First-principles data

Task: estimate the HSE06 result for CaLaIrCu (Amm2, #38).
Answer: transverse wave speed cT in a polycrystalline solid 1.939 km/s and elastic-constant Debye temperature TD 224.0 K

Q: What does HSE06 give for ZrRu2Si (Fm-3m, #225) (at 3 GPa)?
A: The computed Eg is 0.92 eV.

Task: estimate the r2SCAN result for ordered Cs0.5K0.5MgSb0.5As0.5 (Imm2, #44).
Answer: ΔEf -0.78 eV atom⁻¹

Task: estimate the LDA result for AgSr2LaSe4 (P2/m, #10).
Answer: V/N 26.8 Å³/atom

Task: estimate the PBEsol result for ordered PbSnS0.5Se1.5 (Pmm2, #25) (uniaxial strain ε = -0.75% along [010]).
Answer: frequency of the lowest Γ-point optical mode (negative values denote imaginary frequencies) -84.17 cm-1

Task: estimate the rVV10 result for PSe2S3F (P1, #1).
Answer: frequency of the lowest Γ-point optical mode (negative values denote imaginary frequencies) 28.57 cm-1

Task: estimate the PET-OMat-S (machine-learned potential) result for Al8P7As (P3m1).
Answer: single-crystal elastic constant C44 38.46 GPa, Poisson's ratio (Hill) 0.261, theoretical Vickers hardness (Hv, empirical model) 6.852 GPa, speed of sound (longitudinal, polycrystalline) 7.510 km/s, transverse wave speed cT in a polycrystalline solid 4.273 km/s and elastic-constant Debye temperature TD 511.0 K

Q: What does PBEsol give for CaZnPH (R-3m, #166)?
A: The electron effective mass is 0.42 mₑ.

Task: estimate the r²SCAN+rVV10 result for Cu3Au-type Ni3In (+2.4% axial strain along [001] at fixed cross-section).
Answer: DOS near EF (about ±0.2 eV) 0.699 states/eV per atom, avg. Fermi velocity vF 2.886 10⁵ m/s, spin polarization near the Fermi level -63.23 % and largest single-site spin moment (m_max) 0.374 μ_B

Task: estimate the AM05 result for ordered InP0.875As0.125 (F-43m, #216).
Answer: electron effective mass 0.04 mₑ

Task: estimate the SevenNet-l3i5 (machine-learned potential) result for ordered HfSi0.5Ge1.5N4 (C2/m, #12).
Answer: transverse wave speed cT in a polycrystalline solid 3.792 km/s and elastic-constant Debye temperature TD 562.7 K

Task: estimate the mTASK result for In3GaSe3S (R3m).
Answer: electron effective mass 0.20 mₑ

Q: What does r2SCAN give for Mg3Te2S (Cc) (-0.75% biaxial strain in the (001) plane) (remark: without LO-TO splitting)?
A: The top zone-centre optical mode is 321 cm-1.

Task: estimate the r2SCAN result for LaW2Ge2C (P4/mmm, #123).
Answer: V/N 17.0 Å³/atom

In experiments on unstrained KNbO3 (P4mm), the volume is 12.98 Å³/atom (diffraction).
Task: estimate the BLYP result for rhombohedral KNbO3 (uniaxial strain ε = +1.5% along [11-20]).
Answer: V/N 14.0 Å³/atom

Q: What does PBEsol give for TaTiCN (Pmm2, #25) (remark: doubtful)?
A: The electron-phonon coupling constant λ is 1.254 and the electron mean free path at 300 K is 1.340 nm.